## RuCoNi intermetallic [#107]
GGA-PBEsol results
remark: doubtful
length of lattice vector c: 10.47 Å

## orthorhombic zinc germanium nitride, +3% equibiaxial strain in (001)
GGA-PBEsol results
unit cell dimension a: 5.607 Å
b-axis length: 6.601 Å
length of lattice vector c: 5.109 Å
crystallographic density Dx: 5.832 g/cc
mean distance to the closest neighbouring atom: 1.923 Å
shortest Ge–X distance (X in the first shell): 1.875 Å
measured: ZnGeN2 (Pna21): a = 5.467, b = 6.446, c = 5.191 Å (powder XRD, on the paper's own axes)

## Hf3As2S3 [#189]
GGA-PBEsol results
DOS within ~0.2 eV of EF: 0.167 states/eV per atom

## FePt2Ni intermetallic [#123], at 1.5 gigapascals
r²SCAN results
DOS within ~0.2 eV of EF: 0.574 states/eV per atom
mean Fermi velocity ⟨vF⟩: 4.338 10⁵ m/s
spin polarization near EF: -53.57 %
largest local magnetic moment (spin contribution): 3.455 Bohr magnetons

## PbSnCl4 (lead tin chloride) [#166]
r2SCAN+rVV10 results
electron band mass: 0.70 m0

## α-tin monoxide [#129]
LDA results
remark: without LO-TO splitting
maximum zone-center phonon frequency (no LO-TO splitting): 472 1/cm

## Cs2NaI3 (cesium sodium iodide) [#164]
GGA-PBE results
electron band mass: 0.32 m0

## InZr2C MAX phase, under uniaxial strain of -3% in the [0001] direction
rSCAN results
DOS within ~0.2 eV of EF: 0.285 states/eV per atom